According to r2SCAN, Ta3Mo4 in I4mm has a formation energy of -0.15 eV/atom.
At the EAM (force field) level, triclinic Ni$_2$Cu$_4$Au in P$\bar{1}$ shows a VRH shear modulus G of 37.41 GPa, a polycrystalline Young's modulus (Hill) of 100.1 GPa, a ν$_{VRH}$ of 0.338, a polycrystalline longitudinal sound velocity of 3.730 km/s, a transverse wave speed c$_T$ in a polycrystalline solid of 1.845 km/s and a θ$_D$ from elastic constants of 267.3 K.
At the TPSS level, orthorhombic Au$_3$FeF$_7$ in Cmmm shows a magnetic moment per atom of 0.36 μB/atom.
According to HSE06, pyrite-type GeN$_2$ has a calculated lowest direct band-gap energy E$_{dir}$ of 4.395 eV and a median optical transition energy of 10.12 eV.
At the SevenNet-l3i5 (machine-learned potential) level, tetragonal ZnMgBa$_2$N in P4/mmm shows a VRH shear modulus G of 15.90 GPa, a polycrystalline Young's modulus (Hill) of 39.52 GPa, a single-crystal elastic constant C11 of 44.12 GPa, a single-crystal elastic constant C12 of 7.03 GPa, a single-crystal elastic constant C13 of 16.51 GPa and a single-crystal elastic constant C33 of 73.28 GPa.
According to rev-vdW-DF2, rhombohedral Sn$_5$S$_6$ in R$\bar{3}$m has a density of states within about 0.4 eV of the Fermi energy of 0.424 states/eV per atom.
At the HSE06 level, monoclinic Zn$_2$MgCa$_3$N$_2$Sb$_2$ in Pm (on the lattice of Ca3MgZn2N2As2) shows a calculated E$_g$ of 0.00 eV.
At the N12 level, delafossite PdCoO2 in R-3m (+2.4% shear strain between [1-100] and [0001]) shows a density of states within about 0.2 eV of the Fermi energy of 0.195 states/eV per atom, a Fermi velocity averaged over the Fermi surface of 4.373 10⁵ m/s, an E$_{strain}$ of 1.021 meV/atom and a shear stress component of 1.428 GPa.
According to r2SCAN, tetragonal NiPt$_2$Fe in P4/mmm (+1% uniaxial strain along [100]) has a density of states within about 0.2 eV of the Fermi energy of 0.598 states/eV per atom, an electron spin polarization in an energy window around E$_F$ of -53.73 % and a largest on-site spin moment of 3.420 Bohr magnetons.
According to rMS-RPBEl, cubic yttrium monophosphide (YP) in Pm$\bar{3}$m (remark: doubtful) has a Fermi velocity averaged over the Fermi surface of 4.029 10⁵ m/s.
At the HISS level, trigonal IrAgS$_2$ in P$\bar{3}$m1 shows a wavenumber of the lowest-lying optical phonon at the Brillouin zone centre (negative if imaginary) of -26.21 cm⁻¹.
At the PBEsol level, rhombohedral Cr$_2$NiScO$_6$ in R3 (-2.4% uniaxial strain along [11-20]) shows a magnetic moment per atom of 0.30 μB/atom.
According to WC, trigonal Zn$_5$CdTe$_6$ in P3m1 has a calculated lowest direct band-gap energy E$_{dir}$ of 0.840 eV.
At the LDA level, FeNi2B in Pnma shows a density of states within about 0.4 eV of the Fermi energy of 0.814 states/eV per atom, an electron spin polarization in an energy window around E$_F$ of -48.00 % and a largest on-site spin moment of 2.216 Bohr magnetons.
At the r2SCAN level, rock salt yttrium monoselenide shows a lattice constant a of 5.760 Å, a density of 5.834 g/cm3, a mean distance to the closest neighbouring atom of 2.880 Å, a d$_{min}$(Y–first shell) of 2.880 Å and a longest Y–X distance (X = first-shell neighbor) of 2.880 Å. In the lab, it shows a = 5.701 Å (powder X-ray diffraction).
According to TM, monoclinic Ta$_2$Sn$_2$O$_7$ in C2/m (+3% biaxial strain in the (001) plane) has a calculated lowest direct band-gap energy E$_{dir}$ of 1.997 eV.